* Co3Au3Sn2 (Pmm2): PBE magnetic moment per atom 0.52 μB per atom
* cubic LaLi₂In (Fm3̄m): r2SCAN volume per atom 22.6 A^3/atom
* trigonal PbSn₂C₃ (P3m1): PBEsol volume per atom 16.6 A^3/atom
* rhombohedral CaZrO₂F₂ (R3m): SevenNet-0 (machine-learned potential) compression modulus 124 GPa
* tetragonal Ag₃In₄ (I4/mmm): LDA lattice parameter a 3.080 Å, lattice constant c 29.34 Å, density 9.343 g cm⁻³, mean nearest-neighbour (NN) spacing 2.960 Å, minimum first-shell coordination distance d_min of Ag 2.949 Å, largest Ag–ligand distance in the first coordination shell 3.080 Å
* monoclinic PtNiSi₂ (Pm): PBEsol formation energy from the elements -0.66 eV atom⁻¹
* orthorhombic BeBrCl (Ima2), uniaxial [001] strain of +2%, laterally clamped: LDA average electron effective mass 0.32 m_e
* hexagonal Al₃V₃N₈ (P6̄), +1.6% uniaxial deformation along [11̄00]: PBEsol (remark: doubtful) density of states within about 0.4 eV of the Fermi energy 0.166 states/eV per atom
* NiSi2 (I4/mmm): PBE formation energy from the elements 0.03 eV atom⁻¹ [experiment: NiSi2 (Fm-3m): formation enthalpy = -86.5 kJ/mol (298 K)]
* orthorhombic ordered TaAs₀.₅P₀.₅ (Imm2): PBE+SOC density of states within about 0.2 eV of the Fermi energy 0.128 states/eV per atom
* rhombohedral CuFeMn₂O₆ (R3): r2SCAN maximum spin magnetic moment on a single atom 3.667 μB
* Mo2Fe (Fmmm), +3% uniaxial strain along [001], other dimensions held: PBE mean nearest-neighbour (NN) spacing 2.654 Å, minimum first-shell coordination distance d_min of Fe 2.654 Å, largest Fe–ligand distance in the first coordination shell 3.147 Å
* Hf2Sn2SeS7 (P1), +1.5% biaxial strain in the (001) plane: PBE (remark: doubtful: the gap is so narrow that the bands may be inverted) average electron effective mass 0.45 m_e
* tetragonal TaIrCo₂ (P4/mmm), pressure: 5 GPa: PBEsol lattice parameter a 3.703 Å, lattice constant c 3.643 Å, density 16.32 g cm⁻³, mean nearest-neighbour (NN) spacing 2.597 Å, minimum first-shell coordination distance d_min of Co 2.597 Å, largest Co–ligand distance in the first coordination shell 2.618 Å
* orthorhombic Fe₄Ni (Fmmm), +1% equibiaxial strain in (001): PBEsol largest Ni–ligand distance in the first coordination shell 2.437 Å, out-of-plane strain normal to (001) -0.815 %
* cubic NbN (niobium nitride) (Fm3̄m): MACE-MPA-0 (machine-learned potential) compression modulus 335 GPa [experiment: bulk modulus = 292 GPa (single crystal, from measured single-crystal elastic constants)]
* trigonal ordered InSe₀.₇₅S₀.₂₅ (P3m1), -2% equibiaxial strain in (0001): PBE+D3(BJ) volume per atom 27.9 A^3/atom
* SnSi7C8 (P3m1): WC direction-averaged hole mass mh (harmonic mean) 0.615 m_e
* hexagonal YZn₃PAs₂ (P6̄m2): PET-MAD-S 1.6 (machine-learned potential) formation energy from the elements -0.51 eV atom⁻¹
* InAuO (Pma2): r²SCAN+rVV10 density of states within about 0.4 eV of the Fermi energy 0.154 states/eV per atom
* trigonal WVS₃Te (P3m1), lattice fixed to that of WMoS₃Te: r²SCAN+rVV10 magnetic moment per atom 0.15 μB per atom
* monoclinic Pb₂TeO₅ (C2/m): PBEsol volume per atom 17.2 A^3/atom [experiment: Pb2TeO5 (Cc): volume = 14.62 Å³/atom (diffraction)]
* SnMoSe4 (P2/m): rev-vdW-DF2 formation energy from the elements -0.33 eV atom⁻¹
* trigonal Ge₂Sb₂S₅ (P3̄m1): LDA (remark: doubtful: the gap is so narrow that the bands may be crossed or inverted) theoretical minimum direct energy gap 0.019 eV
* Ce2HfO6 (P-3m1): PBE theoretical bandgap 1.85 eV
* cubic ordered Na₀.₂₅Li₁.₇₅O (P4̄3m): PBE lattice parameter a 4.782 Å, density 2.058 g cm⁻³, mean nearest-neighbour (NN) spacing 2.039 Å
* trigonal ordered Mg₀.₅Cd₀.₅Se (P3m1), ordering with P3m1 symmetry, 12% of pairs unlike: PBE formation energy from the elements -0.94 eV atom⁻¹
* AlVO4 (Cmmm), on the lattice of GaVO4: HSEsol theoretical minimum direct energy gap 1.538 eV
* hexagonal Ag₃Cu₂In (P6̄m2), +3% equibiaxial strain in (0001): PW91 density of states within about 0.2 eV of the Fermi energy 0.277 states/eV per atom, direction-averaged in-plane stress σip (positive for tension) 3.845 GPa
* orthorhombic CaGe₆N₈ (Imm2): PET-MAD-S 1.6 (machine-learned potential) (remark: without LO-TO splitting) maximum zone-center phonon frequency (no LO-TO splitting) 900 cm⁻¹
* Nb4IrCu3 (P4/mmm), on the lattice of Zr4IrCu3: RPBE density of states within about 0.2 eV of the Fermi energy 1.172 states/eV per atom
* tetragonal ordered Zr₀.₂Ti₀.₈N (I4/m), +2.4% uniaxial deformation along [100]: PET-MAD-S 1.6 (machine-learned potential) volume per atom 10.3 A^3/atom